DFT results

With M08-SO, we obtain for ordered HgSe0.6Te0.4 in Imm2, orthorhombic a theoretical band gap of 0.74 eV.
Calculations on Al2In2PAsSb2 in Fmm2 with HSEsol yield a theoretical band gap of 0.91 eV.
With HSE06, we obtain for LaLuCu2O2Se2 in P4mm (-2.4% uniaxial strain along [100], other dimensions held) a theoretical band gap of 2.18 eV.
Calculations on gamma-Si3N4 in Fd-3m with HSE06 yield a theoretical band gap of 4.76 eV. Experimentally, Si3N4 (Fd-3m) has a band gap of 4.8 eV (cubic spinel, powder, soft X-ray absorption and emission spectroscopy).
With PBEsol+D3, we obtain for ZnCd3STe3 in Cm a theoretical band gap of 0.91 eV.
Calculations on TiPt4Al3 in I4/mmm, tetragonal (keeping the TiRu4Al3 lattice) with r2SCAN yield a theoretical band gap of 0.00 eV.
With HSE06, we obtain for SrV2O6 in C2/m, monoclinic a theoretical band gap of 3.99 eV.
With HSE06, we obtain for Ti3Mo in Immm (on the lattice of V3Mo) a theoretical band gap of 0.00 eV.
With DD-RSH-CAM, we obtain for BeTe in P-3m1 a theoretical band gap of 2.81 eV. As measured, BeTe (zinc blende, F-43m) has a band gap of 2.8 eV (300 K, indirect, optical reflection).
Calculations on ordered Zr0.25Ti0.75Si in Cm, monoclinic (ε = +2% along [100], all other strain components zero) with r2SCAN+D3(BJ) yield a theoretical band gap of 0.00 eV.
Calculations on Ca4Cu4SbAs3 in I4mm, tetragonal (pressurized to 20 GPa) with LDA yield a theoretical band gap of 0.00 eV.
With r2SCAN+SOC, we obtain for Ta3W5 in Pmm2, orthorhombic a theoretical band gap of 0.00 eV.
With HSE06, we obtain for ordered Ta2.5Nb1.5Pt in Amm2, orthorhombic a theoretical band gap of 0.00 eV.
With PBEsol, we obtain for BaPt3B2 in P6/mmm a theoretical band gap of 0.00 eV.
With HSE06, we obtain for Cu2HgBr3I in P1, triclinic a theoretical band gap of 1.75 eV.
With HSE06, we obtain for Ag3Al5 in Cmm2, orthorhombic a theoretical band gap of 0.00 eV.